PBE0 predicts that Cu₂CdSiS₂Se₂ [C2] (+1.5% shear strain between [100] and [010]) has a computed smallest direct gap of 2.556 eV.
MACE-MPA-0 (machine-learned potential) gives nickel aluminum sulfide (Ni₃AlS₄) [I4̄2m] a volume of 17.0 Å³ per atom.
BEEF-vdW gives the Sc-Ti-Pd compound ScTiPd [P6̄2m] (on the lattice of ScTiNi) a computed band gap of 0.00 eV.
PBEsol+DMFT gives ordered TaPdAl₀.₅In₀.₅ [P4̄m2] a largest lasting moment of a d shell in the paramagnet of 0.026 μB and a largest instantaneous moment of a d shell of 0.868 μB.
HSE06 gives RbBrCl2 [R-3m] (+1% biaxial strain in the (0001) plane) a computed smallest direct gap of 4.064 eV, an energy relative to the unstrained cell of 0.259 meV/atom and a mean in-plane stress, positive in tension of 0.206 GPa.
EAM (force field) predicts that the Co-Pt-Al compound Co₃PtAl₂ [Cm] (remark: doubtful: it relaxed to a cell whose proportions differ from the given one's by over 8%) has a lowest optical phonon at the zone centre (negative if imaginary) of 88.84 cm⁻¹.
LDA gives Cs4RbCuSb2 [R-3m] (-1% uniaxial strain along [1-100]) (remark: doubtful) a hole mass (harmonic mean over directions) of 0.862 m_e.
r²SCAN predicts that the La-Al-Cd compound La₄Al₃Cd [C2/m] has a mean distance from the Cd site to its 4 nearest neighbours of 2.848 Å.
r²SCAN predicts that strontium copper germanide (SrCuGe₃) [I4mm] has a lowest optical phonon at the zone centre (negative if imaginary) of 98.09 cm⁻¹.
rev-vdW-DF2 predicts that SnIBr₂ [C2/m] (-3% biaxial strain in the (001) plane) has a computed band gap of 1.54 eV.
WC predicts that Zr3NbCN3 [Amm2] has a density of states within about 0.2 eV of the Fermi level of 0.321 states/eV per atom.
r²SCAN+SOC gives YSiGe [P6₃/mmc] a volume of 20.4 Å³ per atom.
r²SCAN+D3(BJ) gives C₁₄H₄S₁₂ [P2₁] (-0.8% uniaxial strain along [100]) (remark: doubtful: the cell isn't fully relaxed) a volume of 15.7 Å³ per atom. Experiment gives unstrained C14H4S12 (P21) a volume of 16.21 Å³/atom (210 K, diffraction).
PBEsol gives ZrNbNi2Ge2 [Pmn21] a formation energy of -0.71 eV per atom.
PBEsol gives the Pd-Al compound Pd₃Al [P6₃/mmc] a lowest optical phonon at the zone centre (negative if imaginary) of -81.39 cm⁻¹.
SCAN+rVV10 gives lanthanum tin tantalum oxide (LaSn₂TaO₆) [Fm3̄m] (remark: doubtful) an extinction coefficient at 589 nm of 0.194.